PBEsol gives orthorhombic BaSrZr2O6 in No. 38 an atomic volume of 14.3 A^3/atom.

PBEsol predicts that beta1-NiZn in No. 123 (+1.5% [100] uniaxial strain) has a c lattice constant of 3.180 Å, a mass density of 8.933 g/cc, an avg. NN distance rNN of 2.481 Å, a minimum distance from Ni to its nearest neighbors of 2.481 Å, a maximum distance from Ni to its first-shell neighbors of 2.709 Å and an avg. transverse strain εT of -0.584 %. As measured, unstrained NiZn (tetragonal, P4/mmm) has a = 2.751, c = 3.211 Å.

PBE predicts that rhombohedral ZrNb5N6 in No. 155 (under 1.5 GPa) has a density of states N(E) averaged over approximately EF ± 0.4 eV of 0.292 states/eV per atom.

r2SCAN gives Ag2CdSnS4 in I-42m a mass density of 4.860 g/cc, an avg. NN distance rNN of 2.471 Å, an a-axis length of 5.741 Å, a c lattice constant of 11.92 Å and a mean bond length between the Ag site and its 4 nearest neighbours of 2.546 Å. Experimentally, Ag2CdSnS4 (orthorhombic) has a density of 4.9521 g/cm³ (X-ray density).

PBEsol gives hexagonal ScGaO3 in No. 194 ((0001)-plane biaxial strain: +2%) an εzz (z normal to the (0001) plane) of -2.083 %.

PET-MAD-S 1.6+D3(BJ) (machine-learned potential) predicts that trigonal WMo3S3Se5 in No. 156 (+1.5% [0001]/[1-100] shear strain) has a total energy per atom referenced to zero strain of 0.203 meV per atom and a τ_shear of 0.236 GPa.

LDA (VWN) predicts that CuMnSb in I-4m2 has a density of states N(E) averaged over approximately EF ± 0.4 eV of 0.437 states/eV per atom and a max. atomic spin moment ms of 3.859 μB. When CuMnSb (cubic half-Heusler, F-43m) is measured, the ordered moment is 3.95 μB (for Mn).

PBE predicts that BaMgSe2 in R-3m has a harmonic mean of the directional hole effective masses of 0.341 mₑ, a GH of 20.31 GPa, a Hill Young's modulus EH of 52.97 GPa, an elastic constant C11 of 65.82 GPa and an elastic constant C12 of 35.67 GPa.

LAK predicts that monoclinic Cd5ZnSSe5 in No. 8 (+2.4% [010] uniaxial strain, lateral dimensions fixed) has a calculated bandgap of 1.43 eV.

PBEsol gives α-zinc phosphide in No. 137 ((100)-plane biaxial strain: -3%) a c lattice constant of 10.89 Å, a mass density of 4.968 g/cc, an avg. NN distance rNN of 2.319 Å, a minimum distance from P to its nearest neighbors of 2.281 Å, a maximum distance from P to its first-shell neighbors of 2.529 Å and an εzz (z normal to the (100) plane) of 2.352 %. In the lab, unstrained Zn3P2 (P42/nmc) shows a density of 4.55 g/cm³ (288 to 298 K). In the lab, unstrained Zn3P2 (tetragonal, P42/nmc) shows a = 8.1, c = 11.45 Å.

PET-MAD-S 1.6 (machine-learned potential) gives B2 GaNi in Pm-3m an atomic volume of 11.9 A^3/atom. Experiment gives it a volume of 12.02 Å³/atom (diffraction).

PBE gives tetragonal Be12Fe in No. 139 an atomic volume of 8.1 A^3/atom.